r²SCAN predicts that HfV<sub>8</sub>Mo<sub>2</sub>W (P3m1) (at 5 GPa) has an average volume per atom of 14.3 Å^3/atom.
r²SCAN predicts that Sr2Au2AsSb (P-6m2) (remark: doubtful: it includes the strain energy of another functional's geometry) has a formation energy per atom of -1.02 eV atom⁻¹.
AM05 predicts that CsBrF2 (R-3m) has a conduction-band effective mass of 1.23 mₑ.
r²SCAN gives Ag3InSe2 (R32) (on the lattice of Ag3AuSe2) a ⟨d<sub>NN</sub>⟩ of 2.729 Å and an average nearest-neighbor distance at the 2-coordinate In site of 2.688 Å.
PET-OMAD-S (machine-learned potential) gives AuCu<sub>2</sub>Sn<sub>4</sub> (C2/m) a G<sub>Hill</sub> of 22.43 GPa, a modulus of elasticity (Hill average) of 61.28 GPa, a Poisson's ratio (Hill) of 0.366, a longitudinal sound speed in the polycrystalline material of 3.385 km/s, a transverse sound velocity v<sub>t</sub> of the polycrystalline aggregate of 1.555 km/s and a θ<sub>D</sub>^el of 190.8 K.
r²SCAN predicts that RuAlO4 (P21/c) has a DOS near E<sub>F</sub> (about ±0.4 eV) of 0.264 states/eV per atom, a spin polarization around the Fermi energy of 25.82 % and a largest on-site spin moment of 1.888 Bohr magnetons.
In the lab, Tl3AsSe3 (R3m) shows a volume of 28.50 Å³/atom (diffraction). PBEsol gives Tl<sub>3</sub>AsSe<sub>3</sub> (R3m) an average volume per atom of 27.8 Å^3/atom.
SOGGA gives Al<sub>3</sub>NbW<sub>2</sub>Ag<sub>2</sub> (Pmm2) (at 3 GPa) an average volume per atom of 15.5 Å^3/atom.
revTPSS predicts that Mg<sub>2</sub>Sc<sub>6</sub>O (Fm-3m) (biaxially strained by -4.5% in the (110) plane) has a DOS near E<sub>F</sub> (about ±0.2 eV) of 1.064 states/eV per atom.
r2SCAN+D3(BJ) gives AgCu (P4/mmm) (-0.75% [110] uniaxial strain) a calculated band-gap energy of 0.00 eV.
HSE06+D3(BJ) predicts that C4H11NO2Te (Pmn21) (at 1.5 GPa) has a calculated smallest direct gap of 3.898 eV.
EAM (force field) gives Ti<sub>6</sub>TaAl<sub>5</sub> (Cmmm) a lowest zone-center optical phonon frequency (negative if imaginary) of 14.99 cm-1.
r²SCAN predicts that TaNb<sub>4</sub>W<sub>5</sub> (P4/mmm) has a C<sub>33</sub> of 377.1 GPa, a C<sub>44</sub> of 57.73 GPa, a Poisson's ratio (Hill) of 0.370, a longitudinal sound speed in the polycrystalline material of 4.837 km/s, a transverse sound velocity v<sub>t</sub> of the polycrystalline aggregate of 2.199 km/s and a θ<sub>D</sub>^el of 288.1 K.
PBEsol predicts that TiBi<sub>2</sub>RuO<sub>6</sub> (R3) has a θ<sub>D</sub>^el of 381.7 K.
PBEsol predicts that Pd<sub>6</sub>NiBi (P4/mmm) has a transverse sound velocity v<sub>t</sub> of the polycrystalline aggregate of 1.833 km/s and a θ<sub>D</sub>^el of 248.9 K.
In the lab, unstrained GdVO4 (I41/amd) shows a volume of 13.86 Å³/atom (293 K, diffraction). r²SCAN gives GdVO<sub>4</sub> (I4<sub>1</sub>/amd) (-1.6% [001] uniaxial strain) an average volume per atom of 13.7 Å^3/atom.
LDA (VWN) predicts that TaN (P6<sub>3</sub>mc) has a DOS near E<sub>F</sub> (about ±0.2 eV) of 0.223 states/eV per atom.
GLLB-SC gives Hf<sub>2</sub>Zr<sub>2</sub>S<sub>5</sub>Se<sub>3</sub> (Pm) (strained +4.5% in shear between [100] and [010]) a conduction-band effective mass of 0.49 mₑ.
MACE-MPA-0 (machine-learned potential) predicts that YInOS<sub>2</sub> (P4/nmm) has a K<sub>0</sub> of 73 GPa.
PBEsol+DMFT predicts that Sr<sub>2</sub>LuFeO<sub>6</sub> (Fm-3m) (biaxially strained by -1% in the (001) plane) (remark: not the ground state) has a largest persistent d-electron local moment in the paramagnet of 2.883 Bohr magnetons and a maximum equal-time d-shell moment of 3.144 Bohr magnetons.
HSE06 gives RaIrNiSe<sub>6</sub> (P312) (constrained to the RaIrPtSe<sub>6</sub> lattice) a DOS near E<sub>F</sub> (about ±0.2 eV) of 0.340 states/eV per atom.
PBEsol predicts that MoWO<sub>6</sub> (P4mm) has a formation energy per atom of -2.10 eV atom⁻¹.
MACE-MPA-0 (machine-learned potential) gives Mg<sub>4</sub>GaPb (Fd-3m) an average volume per atom of 25.0 Å^3/atom.
rev-vdW-DF2 predicts that W<sub>4</sub>S<sub>3</sub>Se<sub>5</sub> (Pm) (ε<sub>biax</sub> = +1.6% in the (001) plane, all other strains zero) (remark: doubtful) has a conduction-band effective mass of 0.48 mₑ.